Simulation summary

With DFT (PBEsol), we obtain for Zr5In4 (No. 139) a bulk modulus B_0 of 101 GPa.

With r2SCAN+U+rVV10, we obtain for the MnAlI3(10-17) surface (No. 148) a specific surface energy of 0.11 J m⁻².

Calculations on Sm4Re3Al5 (No. 20) with DFT (r2SCAN) yield a formation enthalpy of -0.39 eV/atom.

With hybrid DFT (HSE06), we obtain for Ge3Nb8SiTe16 (P-1) a bandgap calculated with spin–orbit coupling (SOC) of 0.21 eV.

With hybrid DFT (HSE06), we obtain for LiGeSeS (P21/c) a theoretical bandgap energy of 2.58 eV.

Calculations on Be4PoSe3 (No. 31) with r2SCAN+rVV10 yield a modulus of rigidity of 48 GPa and a modulus of elasticity of 119 GPa.

With r2SCAN+rVV10, we obtain for Cs2TeF6 (No. 225) a mean atomic volume of 21.2 Å^3/atom.

Calculations on Nb2Mo4PdHg5C4 (No. 164) with DFT (r2SCAN) yield a net magnetic moment μ of 0.00 Bohr magnetons per atom.

With DFT (r2SCAN), we obtain for Nb3AsS3 (No. 176) a modulus of rigidity of 56 GPa and a modulus of elasticity of 139 GPa.

With DFT (r2SCAN), we obtain for Nb3OsN (No. 204) a density ρ of 10.82 g/cc, a decomposition energy ΔE_d (compound minus competing phases) of 122 meV per atom, a cohesive energy of 7.02 eV/atom and a density of states at the Fermi level of 0.71 per eV per atom.

With r2SCAN0, we obtain for vaterite LuBO3 (C2/c) a mean atomic volume of 10.3 Å^3/atom. In experiments on LuBO3 (R-3c), the volume is 11.31 Å³/atom (diffraction).

With r2SCAN+rVV10, we obtain for PdS2 (palladium disulfide) (No. 227) a net magnetic moment μ of 0.00 Bohr magnetons per atom.

With r2SCAN+rVV10, we obtain for IrF3 (iridium trifluoride) (No. 204) a net magnetic moment μ of 0.00 Bohr magnetons per atom.

Calculations on Cu4Sn3Sb (P3m1) (element: Sn) with r2SCAN+rVV10, calibrated yield a δ_IS(¹¹⁹Sn) of 2.12 mm/s.

With r2SCAN+rVV10, we obtain for (H3O)8CuSn4Cl23·32H2O (No. 1) a net magnetic moment μ of 0.00 Bohr magnetons per atom.

Calculations on Cs2Ge4O9 (cesium tetragermanate) (No. 176) with DFT (r2SCAN) yield a density ρ of 5.15 g/cc, a decomposition energy ΔE_d (compound minus competing phases) of -6 meV per atom and a cohesive energy of 4.69 eV/atom.

Calculations on Ta2Bi (No. 129) with rev-vdW-DF2 yield a density ρ of 14.04 g/cc and a density of states at the Fermi level of 0.638 per eV per atom.

With DFT (r2SCAN), we obtain for ZrNbC2 (No. 166) a formation enthalpy of -0.84 eV/atom.

Calculations on Au2SiTe3 (No. 36) with hybrid DFT (HSE06) yield a theoretical bandgap energy of 1.96 eV.

Calculations on the Li5AlTe4(001) surface (No. 11) (another cut) with DFT (r2SCAN) yield a specific surface energy of 0.40 J m⁻².

With DFT (r2SCAN), we obtain for Hg3W4S8 (No. 160) a density ρ of 7.70 g/cc and a cohesive energy of 4.49 eV/atom.

Calculations on the (10-11) surface of GaAl4N5 (R3m) with r2SCAN+rVV10 (remark: may be polar) yield a specific surface energy of 2.84 J m⁻².

Calculations on SrAl2Si3S10 (No. 124) with r2SCAN+rVV10 yield a net magnetic moment μ of 0.00 Bohr magnetons per atom.

Calculations on Co3Ni2Pt (No. 5) with DFT (r2SCAN) yield a modulus of rigidity of 92 GPa and a modulus of elasticity of 243 GPa.